* ZnS (P3m1): r²SCAN cell volume per atom 19.6 Å³ per atom; vs experimental value: ZnS (10-layer polytype, P63mc): volume 19.76 Å³/atom (diffraction)